{"compound": "In4GaAs4Sb", "space_group": "R3m", "method": "r2SCAN meta-GGA", "volume [Å³ per atom]": 29}
{"compound": "zinc fluorotitanate (ZnTiF6)", "space_group": "Fm-3m", "system": "+3% biaxial strain in the (001) plane", "method": "DFT (PBEsol)", "theoretical band gap E_g [eV]": 4.4}
{"compound": "KNO3", "space_group": "R3m", "system": "+1% biaxial strain in the (10-10) plane", "method": "CHGNet 0.3.0 (machine-learned potential)", "volume [Å³ per atom]": 17, "experiment": "unstrained KNO3 (R3m): volume 15.92 Å³/atom (diffraction)"}
{"compound": "lithium hexafluorotitanate (Li2TiF6)", "space_group": "P-31m", "method": "HSE06 hybrid DFT", "frequency of the lowest Γ-point optical mode (negative values denote imaginary frequencies) [1/cm]": 179.5}
{"compound": "strontium cadmium oxide SrCd3O4", "space_group": "Pm-3m", "method": "HISS+SOC", "theoretical band gap E_g [eV]": 1.8}
{"compound": "MgHgZnCdTe4", "space_group": "Cm", "method": "BEEF-vdW", "theoretical band gap E_g [eV]": 0.4}
{"compound": "BaMgAg2V2O8", "space_group": "P-3", "method": "DFT (PBEsol)", "effective mass of electrons [mₑ]": 0.86}
{"compound": "MgCdGe2P4", "space_group": "I-4", "method": "optPBE-vdW", "hole effective mass m_h* harmonically averaged over directions [mₑ]": 0.234}